Simulation summary

1. IrO2 in P42/mnm, (001) surface, 7.9 Å film: GGA-PBEsol work function 5.1 eV
2. rhombohedral MgSiN₂(101̄0) slab in R3̄m, rhombohedral, 6.5 Å film: GGA-PBE (remark: doubtful: it includes the strain energy of another functional's geometry) surface energy 3.1 J/m2
3. 1T-TaSe2 in P-3m1: PBE+D3(BJ) volume 21 Å³/atom; vs observed: TaSe2 (P63/mmc): volume 21.67 Å³/atom (diffraction)
4. cubic PbNbO₃ in Pm3̄m, cubic, Ga at the Pb position, 1 in 8: r²SCAN (remark: doubtful) substitution energy -0.5 eV
5. monoclinic In₃PAsSb(0 1 0) slab in Cm, monoclinic, 4.4 Å film: r²SCAN calculated smallest direct gap 1.868 eV
6. cubic Laves phase CaRh₂, neutral Rh-on-Ca antisite, 24-atom cell, Ca-rich: GGA-PBE defect formation energy 3.2 eV
7. rhombohedral GaAl₃O₆ in R3, rhombohedral, Pb at the Ga position, 1 in 4: HSE calculated widest gap near the Fermi level 2.265 eV, calculated gap between filled and empty levels 1.163 eV, net spin moment of the cell 0.988 μB, largest spin moment on one atom 0.249 μB; vs observed: GaAl3O6 (alloy, R-3c): band gap 7.88 eV (film, XPS energy-loss onset)
8. hexagonal Mo₃TlTe₃(0001) slab in P6₃/m, hexagonal, 9.2 Å film: HSEsol calculated band gap 0.5 eV